Calculated properties

Co-Cu compound Co₂Cu (space group P3̄m1, #164), biaxial ε_∥ = -2%, (0001) plane by MEAM (force field) -> strain energy 9.853 meV per atom, mean in-plane stress σ_∥ (positive = tensile) -7.250 GPa
wurtzite aluminium antimonide, initial space group Cmc21 by SevenNet-0 (machine-learned potential) -> V/N 30.3 Å^3/atom [observed: AlSb (F-43m): volume = 28.86 Å³/atom (diffraction)]
AuCu3-type Sn₃Y (space group Pm3̄m, #221), -3.6% axial strain along [111] at fixed cross-section by r2SCAN meta-GGA (remark: doubtful) -> electronic DOS in a window of about ±0.2 eV centered on the Fermi energy 0.451 states/eV per atom
CNi₃Zn (space group Pm3̄m, #221), biaxial ε_∥ = +1%, (001) plane by MACE-MPA-0 (machine-learned potential) -> strain energy 2.290 meV per atom, mean in-plane stress σ_∥ (positive = tensile) 3.404 GPa
B₂NP (space group Amm2, #38), at 2 GPa by optB88-vdW (remark: doubtful) -> harmonic average of the effective mass of holes over crystal directions 0.498 mₑ
face-centered cubic elemental barium by PBE+SOC -> electronic DOS in a window of about ±0.2 eV centered on the Fermi energy 1.675 states/eV per atom, Fermi velocity averaged over the Fermi surface 2.394 10⁵ m/s
tetragonal PbTiO3 (space group P4mm), -1% biaxial strain in the (001) plane by DFT (PBEsol) (remark: doubtful) -> conduction-band effective mass 0.84 mₑ
bcc cobalt metal by DFT (PBE) -> mass density 8.849 g/cc, mean distance to the closest neighbouring atom 2.431 angstrom, lattice parameter a 2.807 angstrom, min. NN distance for Co 2.431 angstrom [observed: a = 2.827 Å (bcc); Co (hexagonal, P63/mmc): density = 8.8 g/cm³ (293 K)]
rubidium molybdenum ruthenium arsenide (RbMoRuAs₂) (space group I4̄m2, #119), +2.4% axial strain along [110] at fixed cross-section by DFT (PBE) -> mean distance to the closest neighbouring atom 2.748 angstrom, shortest Rb–X distance (X in the first shell) 3.564 angstrom, distance from Rb to its farthest first-shell neighbor 4.347 angstrom
NbS2, sheet by BLYP -> electron work function 5.78 eV
lutetium indium phosphide (Lu₃In₂P₅) (space group C2/m, #12) by DFT-LDA -> electronic DOS in a window of about ±0.2 eV centered on the Fermi energy 0.137 states/eV per atom
RbYCr2O6 (space group P4/mmm), -1.2% uniaxial strain along [100] by DFT (PBE) -> V/N 11.2 Å^3/atom
Ge4S2SeTe (space group I-4m2), at 2 GPa by r2SCAN meta-GGA -> V/N 21.5 Å^3/atom
germanium(IV) oxide (space group P6₃/mmc, #194) by revPBE -> calculated E_g (direct) 2.931 eV [observed: GeO2 (rutile, P42/mnm): band gap = 4.68 eV (10 K, optical absorption)]
zinc vanadium nitride (Zn₄VN₄) (space group P4̄3m, #215) by MACE-MPA-0 (machine-learned potential) -> ΔH_f -0.04 eV/atom
O₆Si₂Sn (space group C2, #5), -1% [001] uniaxial strain by rigid-ion Morse (force field) -> V/N 14.7 Å^3/atom
zircon-type lutetium vanadate, +1.5% [001] uniaxial strain by r2SCAN meta-GGA -> conduction-band effective mass 1.18 mₑ
gallium indium oxide (Ga₃InO₆) (space group Cm, #8), at 2.5 GPa by SevenNet-l3i5 (machine-learned potential) -> V/N 11.7 Å^3/atom
zirconium tantalum carbide (ZrTa₅C₆) (space group P3̄m1, #164) by r2SCAN meta-GGA -> ΔH_f -0.80 eV/atom
B₄P₃Sb (space group P4̄3m, #215), +3% biaxial strain parallel to (110), zero out-of-plane strain by GFN1-xTB (tight binding) -> conduction-band effective mass 0.13 mₑ
Cd3Se2Te (space group P3m1) by r2SCAN+D4 -> calculated E_g (direct) 0.493 eV
Ba2NbSnO6 (space group P4/mmm), -0.75% biaxial strain in the (001) plane by MACE-MPA-0 (machine-learned potential) -> strain energy 1.339 meV per atom, mean in-plane stress σ_∥ (positive = tensile) -1.969 GPa
iron zinc mercury antimonide (Fe₂ZnHgSb₄) (space group P3̄m1, #164) by DFT (PBEsol) -> lattice parameter a 4.202 angstrom, c 21.12 angstrom, mass density 8.891 g/cc, mean distance to the closest neighbouring atom 2.608 angstrom
Be2InN2Cl (space group P-6m2) by DFT (PBE) -> ΔH_f -0.30 eV/atom
scandium lead tantalum oxide (ScPb₂TaO₆) (space group Amm2, #38) by r2SCAN meta-GGA (remark: doubtful: it includes the strain energy of another functional's geometry) -> ΔH_f -2.64 eV/atom
MgMnOS (space group Cm) by r2SCAN meta-GGA (remark: doubtful: it includes the strain energy of another functional's geometry) -> ΔH_f -1.74 eV/atom
PtNi3Si4 (space group Pm), -1.5% biaxial strain in the (100) plane by revPBE -> calculated band gap 0.00 eV
MoTe2 (space group P21/m), -1.6% biaxial strain in the (001) plane by PBE+D3(BJ) -> electronic DOS in a window of about ±0.4 eV centered on the Fermi energy 0.357 states/eV per atom, strain energy 6.032 meV per atom, mean in-plane stress σ_∥ (positive = tensile) -2.316 GPa
Ta-Nb-W compound Ta₂NbW₃ (space group Cmmm, #65), biaxial ε_∥ = +1%, (001) plane by PET-OMAD-S (machine-learned potential) -> V/N 16.7 Å^3/atom
BiGeSbTe₄, 2D form by DFT (PBEsol) -> lattice parameter a 4.219 angstrom, mean distance to the closest neighbouring atom 2.964 angstrom, thickness d from the bottommost to the topmost atom 11.01 angstrom
BaSnHf2O6 (space group Pmm2), +1.6% biaxial strain in the (001) plane by r2SCAN meta-GGA (remark: doubtful) -> conduction-band effective mass 0.94 mₑ
B2 MnPd by r2SCAN meta-GGA (remark: not the ground state) -> net magnetic moment μ 2.29 μ_B/atom